When unstrained TiO2 (P42/mnm) is measured, the highest zone-centre phonon is 828 cm⁻¹ (300 K, polarised Raman). According to DFT-PBE, rutile TiO₂ [P4₂/mnm, #136] (biaxially strained by -1.5% in the (100) plane) (remark: without LO-TO splitting) has an ω_max(Γ) of 780 cm⁻¹.
At the rev-vdW-DF2 level, CrMoS₂Se₂ [P3m1, #156] (biaxially strained by -1.2% in the (0001) plane) shows a calculated Eg of 0.23 eV.
At the PW91 level, Ni₃CoHf₆Si₆ [Cm, #8] (+1.5% (001) biaxial strain, out-of-plane dimension fixed) shows a D(E) averaged from about 0.4 eV below to about 0.4 eV above EF of 0.533 states/eV per atom.
According to PET-OMat-S (machine-learned potential), hcp Ir [P63/mmc] has a frequency of the lowest Γ-point optical mode (negative values denote imaginary frequencies) of 108.8 cm⁻¹.
According to PBE+U, Fe2Mo2O7 [Fdd2] has a maximum spin magnetic moment on a single atom of 3.720 μB.
According to MACE-MPA-0 (machine-learned potential), LaAgHf2O6 [P4/mmm] has a bulk elastic modulus of 181 GPa.
In experiments on C (Fd-3m), the volume is 5.67 Å³/atom (diffraction). At the DFT-PBEsol level, C [Fd-3m] shows a cell volume per atom of 5.6 Å^3/atom.
According to RPBE, hcp Pd [P63/mmc] has a frequency of the lowest Γ-point optical mode (negative values denote imaginary frequencies) of 67.98 cm⁻¹.